Calculated properties

* Sr2IrO4 (space group P2/m, No. 10): SevenNet-0 (machine-learned potential) compression modulus 75 GPa; vs experiment: Sr2IrO4 (I41/acd): bulk modulus 162 GPa (20 K, synchrotron powder XRD in a diamond anvil cell with helium)
* PtPd2Ga (space group P4/mmm): LAK cell volume per atom 15.7 Å³/atom
* CTe2 (space group Pbcn, No. 60), +1.6% (001) biaxial strain: HSE06+D3 calculated minimum vertical band gap 1.721 eV, direction-averaged hole mass m_h (harmonic mean) 0.537 m_e, strain energy per atom 0.386 meV/atom, average in-plane stress (σ_xx + σ_yy)/2 (tensile > 0) 0.103 GPa
* V7Ru (space group I4/mmm): r2SCAN R(589 nm) 61.61 %, refractive index at a wavelength of 589 nm 3.662, k at 589 nm 4.053, refractive index at a wavelength of 193 nm 0.709, k at 193 nm 2.463
* MnFe2MgN (space group P4/mmm), +1% biaxial strain in the (001) plane: LDA (remark: doubtful) cell volume per atom 10.4 Å³/atom
* C49 TiSi2 (space group Cmcm, No. 63): r2SCAN ΔE_f -0.54 eV per atom; vs experiment: TiSi2 (Fddd): formation enthalpy -170 kJ/mol (give or take 0.029, by high-temperature calorimetry)
* TlGaF6 (space group R-3, No. 148): HSE06 electron effective mass m* 0.54 m_e
* Hg3CdS2Se2 (space group Cmm2, No. 35): PBEsol Voigt–Reuss–Hill shear modulus 14.82 GPa, modulus of elasticity (Hill average) 40.83 GPa, polycrystalline Poisson's ratio ν (Hill average) 0.378, polycrystalline P-wave velocity 3.241 km/s, transverse sound velocity v_t of the polycrystalline aggregate 1.436 km/s, elastic Debye temperature θ_D 160.7 K
* MgCd2Hg2Te5 (space group I-4m2, No. 119): r2SCAN calculated minimum vertical band gap 0.625 eV
* C8H6Te2 (space group P21/c, No. 14), under 1.5 GPa pressure: rVV10 (remark: doubtful) direction-averaged hole mass m_h (harmonic mean) 0.771 m_e
* C14H14N4O6 (space group P-1), at 3 GPa: r2SCAN+rVV10 cell volume per atom 7.7 Å³/atom; vs experiment: C14H14N4O6 (P-1) at ambient pressure: volume 8.87 Å³/atom (100 K, diffraction)
* MoO2 (space group Pa-3, No. 205): HSE06 calculated energy band gap 0.00 eV
* Ce2CoGe (space group P21/m): PBEsol ΔE_f -0.44 eV per atom
* andalusite (Al2SiO5), under 8 GPa pressure: PBEsol absorption edge at α = 10 μm⁻¹ 7.170 eV, R(589 nm) 6.830 %, refractive index at a wavelength of 589 nm 1.708, k at 589 nm 0.000, refractive index at a wavelength of 193 nm 1.953, k at 193 nm 0.070; vs experiment: Al2SiO5 (andalusite, Pnnm) at ambient pressure: refractive index 1.638 (at 589 nm, mean over optical directions)
* Ba4YAsO8 (space group Cmmm, No. 65): PBEsol cell volume per atom 15.8 Å³/atom
* D019 Fe3Ga (space group P63/mmc), +3% biaxial strain in the (0001) plane, other dimensions held: PBEsol mean nearest-neighbour distance 2.518 Å, shortest Ga–neighbor distance in the first coordination shell 2.600 Å, longest center-to-vertex distance in the Ga coordination polyhedron 2.624 Å
* In3Al3N2As4 (space group P3m1, No. 156): HSE06 DOS within ~0.4 eV of E_F 0.061 states/eV per atom
* MgIn2SnO6 (space group P-6m2, No. 187): MACE-MPA-0 (machine-learned potential) (remark: without LO-TO splitting) maximum zone-center phonon frequency (no LO-TO splitting) 618 1/cm
* HgPtF6 (space group R-3, No. 148): PBEsol calculated minimum vertical band gap 1.844 eV
* ordered In0.5Al0.5S (space group Cm, No. 8), in the unit cell of InAlSe2: PBEsol Voigt–Reuss–Hill shear modulus 6.35 GPa, modulus of elasticity (Hill average) 14.88 GPa, polycrystalline Poisson's ratio ν (Hill average) 0.172, polycrystalline P-wave velocity 2.198 km/s, transverse sound velocity v_t of the polycrystalline aggregate 1.383 km/s
* Hf4Se2TeS5 (space group Cm, No. 8): rVV10 lowest ω_opt(Γ) (< 0 if imaginary) 50.78 1/cm
* Au6PNbS8 (space group P-4m2): PBEsol calculated energy band gap 0.00 eV
* orthorhombic Cr2B, +1.5% [100] uniaxial strain: r2SCAN (remark: doubtful: the average over energy may be far from the value at the Fermi level itself, and can even change the other way) DOS within ~0.4 eV of E_F 0.759 states/eV per atom
* YScSb (space group I4/mmm): N12 ΔE_f -0.88 eV per atom